First-principles data

## Zr2Ir6B in No. 225
mBEEF results
volume: 14.2 Å³ per atom

## SnGe8C in No. 8
r²SCAN results
volume: 21.4 Å³ per atom

## PbTe3 in No. 123
PBEsol results
volume: 32.3 Å³ per atom

## Zn3Al in R-3m
r²SCAN results
volume: 14.8 Å³ per atom

## Hf7ZrV6Fe6W4 in No. 160
MACE-MPA-0 (machine-learned potential) results
volume: 16.1 Å³ per atom

## Ti3MoCu2 in No. 123
HSE06 results
volume: 14.9 Å³ per atom

## CaH4O2BrCl in Cm
MACE-MPA-0 (machine-learned potential) results
volume: 18.5 Å³ per atom

## FeIr2Co4 in No. 38
r²SCAN results
volume: 12.2 Å³ per atom

## LaZn4 in Cmcm
r²SCAN results
volume: 19.3 Å³ per atom
observed: volume 20.01 Å³/atom (296 K, diffraction)

## La2InGe2 in No. 127
r²SCAN results
volume: 26.6 Å³ per atom

## KZrF5 in No. 71
PBEsol results
volume: 20.2 Å³ per atom
observed: KZrF5 (P-1): volume 13.64 Å³/atom (293 K, diffraction)

## Ba3Mg6Pt3Ag2Au in No. 42
HSE06 results
volume: 24.7 Å³ per atom

## Al4InAs2Sb3 in Cm
r²SCAN results
volume: 27.8 Å³ per atom

## CdGa4Sb4S in No. 8
HSE06 results
volume: 28.3 Å³ per atom

## Ti3Cu2Pb3 in No. 189
PBEsol results
volume: 18.4 Å³ per atom

## Ti8CuNi2Pt in No. 139
HSE06 results
volume: 15.0 Å³ per atom